First-principles data

LiGaO2 (P4/mmm), -0.8% uniaxial strain along [001]
functional: DFT (LDA)
calculated direct gap Eg,dir: 1.714 eV
observed: unstrained LiGaO2 (orthorhombic, Pna21): band gap 5.6 eV

CO2 (P42/mnm, no. 136)
functional: PET-MAD-S 1.6 (machine-learned potential)
cell volume per atom: 10 Å³/atom
observed: CO2 (Pa-3): volume 14.82 Å³/atom (150 K, diffraction)